rock-salt VC in Fm-3m, -1% biaxial strain in the (001) plane / GFN1-xTB (tight binding) / frequency of the lowest Γ-point optical mode (negative values denote imaginary frequencies): 408.2 cm⁻¹
C40 TaSi2 in P6222 / rSCAN / electronic DOS in a window of about ±0.2 eV centered on the Fermi energy: 0.343 states/eV per atom
orthorhombic CoCu in Cmmm / PBE (remark: doubtful: it includes the strain energy of another functional's geometry) / enthalpy of formation: 0.2 eV atom⁻¹
WTe2, 2D slab, ε_biax = +3% in plane / WC / calculated lowest direct bandgap: 0.867 eV
Al5InTe3Se3, sheet, +2% biaxial strain in its plane / MACE-MPA-0 (machine-learned potential) / E_strain: 5.833 meV per atom / average in-plane stress (tensile positive): 1.289 N/m
monoclinic ordered In0.5Ga0.5N in Cm, uniaxially strained by -0.5% along [010] / PBEsol / mean atomic volume: 13 Å³ per atom
Ga4P2AsSb in P-42m / r2SCAN / electron effective mass: 0.09 m_0
tetragonal NiAu2O4 in I41/a, biaxial ε∥ = -0.5%, (001) plane / PBE (remark: doubtful) / electronic DOS in a window of about ±0.4 eV centered on the Fermi energy: 0.409 states/eV per atom
trigonal CdMg3S2Se2 in P3m1 / PBEsol / electron effective mass: 0.18 m_0
tetragonal PbTiO2S in P4/mmm / r2SCAN / mean atomic volume: 15 Å³ per atom
tetragonal SiS2 in P42/nmc / LDA+SOC / calculated Eg: 1.3 eV
27R-SiC, uniaxially strained by -0.8% along [1-100] / PET-OMat-S (machine-learned potential) / mean atomic volume: 10 Å³ per atom; vs observed: unstrained SiC (27-layer polytype, R3m): volume = 10.34 Å³/atom (diffraction)